Simulation summary

* C2Si (space group P3m1), (0001)-plane biaxial strain: -3.6%, cell clamped out of plane: non-SCC DFTB (tight binding) (remark: without LO-TO splitting) ω_max(Γ) 1234 1/cm
* InAlP2 (space group P-4m2), -0.5% uniaxial strain along [110]: PET-OMAD-S+D3(BJ) (machine-learned potential) (remark: without LO-TO splitting) ω_max(Γ) 427 1/cm
* MgCdHg3Se5 (space group Imm2): PBEsol (remark: without LO-TO splitting) ω_max(Γ) 283 1/cm
* TiO2-II (space group Pbcn): MACE-MPA-0 (machine-learned potential) (remark: without LO-TO splitting) ω_max(Γ) 792 1/cm [experimental value: TiO2 (rutile, P42/mnm): highest zone-centre phonon = 826 cm⁻¹ (single crystal, B2g mode)]
* Ga2NP (space group P3m1): PBEsol (remark: without LO-TO splitting) ω_max(Γ) 562 1/cm
* Cu2GaBS4 (space group I-4): MACE-MPA-0+D3(BJ) (machine-learned potential) (remark: without LO-TO splitting) ω_max(Γ) 567 1/cm
* ordered Cd0.5Mg0.5Se (space group P3m1): PBEsol (remark: without LO-TO splitting) ω_max(Γ) 269 1/cm
* Pb2SSe (space group Pmm2): PET-OMAD-S (machine-learned potential) (remark: without LO-TO splitting) ω_max(Γ) 90 1/cm
* GaBSb2 (space group R3m): LDA (remark: without LO-TO splitting) ω_max(Γ) 563 1/cm
* Zr3Sn (space group Fm-3m), uniaxial strain ε = +1.5% along [111]: SevenNet-0 (machine-learned potential) (remark: without LO-TO splitting) ω_max(Γ) 145 1/cm
* Be4Se3S (space group P-43m), -3% biaxial strain in the (111) plane: PBE (remark: without LO-TO splitting) ω_max(Γ) 642 1/cm
* WMoTe4 (space group P-6m2): rev-vdW-DF2 (remark: without LO-TO splitting) ω_max(Γ) 283 1/cm
* VFe5Co4 (space group P4/mmm): PET-OMat-S (machine-learned potential) (remark: without LO-TO splitting) ω_max(Γ) 285 1/cm
* Ga2AlAs3 (space group Imm2), (001) plane strained biaxially by -1%: PET-OMAD-S+D3(BJ) (machine-learned potential) (remark: without LO-TO splitting) ω_max(Γ) 367 1/cm
* sellaite (MgF2): PET-OMat-S+D3(BJ) (machine-learned potential) (remark: without LO-TO splitting) ω_max(Γ) 507 1/cm [experimental value: highest zone-centre phonon = 511.2 cm⁻¹ (rutile, single crystal, 300 K, Raman spectroscopy)]
* Ca2TiPbO6 (space group Amm2): SevenNet-l3i5 (machine-learned potential) (remark: without LO-TO splitting) ω_max(Γ) 740 1/cm